Calculations on CaPdPb (space group Pnma) with GGA-PBE yield a mean atomic volume of 24.5 Å3/atom. In the lab, CaPdPb (P-62m) shows a volume of 23.00 Å³/atom (diffraction).

Calculations on Cs2AgSb (space group Cmcm) with HSE06 hybrid DFT yield a mean atomic volume of 43.2 Å3/atom.

Calculations on KFe$_{2}$SbO$_{5}$ (space group C2/c) with r²SCAN+U yield a mean atomic volume of 15.2 Å3/atom.

Calculations on Ti3Sn (space group Pm-3m) with r2SCAN meta-GGA yield a mean atomic volume of 18.4 Å3/atom.

Calculations on ScZrGe (space group Pnma) with r2SCAN meta-GGA yield a mean atomic volume of 20.1 Å3/atom.

With HSEsol, we obtain for CsNbBr$_{6}$ (space group R$\bar{3}$m) a mean atomic volume of 37.5 Å3/atom.

Calculations on SrCoO2 (space group Cmcm) with r²SCAN+U yield a mean atomic volume of 13.8 Å3/atom.

Calculations on Fe7P (space group Im-3m) with r2SCAN meta-GGA yield a mean atomic volume of 11.6 Å3/atom.